Compound; Space group; System; Theory; Work function Φ [eV]; measured
Ba2EuReO6; Fm-3m; (111) surface plane, outermost layer Ba, subsurface 3 O; r²SCAN; 2.43; -
CuMnFeS4; P4122; (100) surface plane, outermost layer Cu2MnFeS4, subsurface 2 S and 2 Fe; r²SCAN; 5.65; -
Nb7P4; C2/m; (31-3) surface plane, outermost layer NbP, subsurface P; r²SCAN; 4.11; -
AuTaTe5; Cmcm; (041) surface plane, outermost layer Te (out of TaTe), subsurface Te, Au, Te, Te, Ta (out of TaTe) and AuTe2; r²SCAN+rVV10; 4.50; -
BaPb; Cmcm; (110) surface plane, outermost layer Ba, subsurface Pb; r²SCAN; 1.70; -
Zr3NiIr2GaAl2; Amm2; (011) surface plane, outermost layer Ir, subsurface Zr; r²SCAN; 4.05; -
ScZrAu2Ga2; P-6m2; (10-10) surface, ending in half a plane of Au over 2 Ga; r²SCAN; 4.39; -
EuMo6S8; P-1; (001) surface, ending in Eu over S; r²SCAN; 2.60; -
Ag2TeSe3; Cc; (001) surface plane, outermost layer a half layer of Se, subsurface Se; r²SCAN+rVV10; 5.48; -
Ta10W; C2/m; (010) surface plane, outermost layer Ta10W, subsurface Ta10W; r²SCAN; 4.85; -
Pd5AgP; P4/mmm; (101) surface plane, outermost layer Pd, subsurface Pd and Pd; r²SCAN; 4.58; -
LaZrNi2Ge2; P-3m1; (10-10) surface plane, outermost layer NiGe, subsurface LaZr; r²SCAN; 4.35; -
V7Al45; C2/m; (20-1) surface, ending in 4 Al over Al; r²SCAN; 4.37; -
EuAg5; P6/mmm; (10-11) surface, ending in half a plane of Ag over Ag and Ag; r²SCAN; 4.02; -
SrAl4; I4/mmm; (101) surface plane, outermost layer Sr, subsurface Al; r²SCAN; 2.17; SrAl4 (body-centred tetragonal, I4/mmm): work function = 3.05 eV (film, (001) face, UPS secondary electron cutoff)
Sr4Pd5P5; Cmcm; (010) surface plane, outermost layer Pd, subsurface P; r²SCAN; 3.44; -